According to DFT-LDA, TlGaSe2 (I4/mcm) has a cell volume per atom of 24 Å^3/atom. Experimentally, it has a volume of 26.01 Å³/atom (diffraction). According to AM05, Y2AlSnSi2 (yttrium aluminum tin silicide) (No. 2) has a cell volume per atom of 20 Å^3/atom.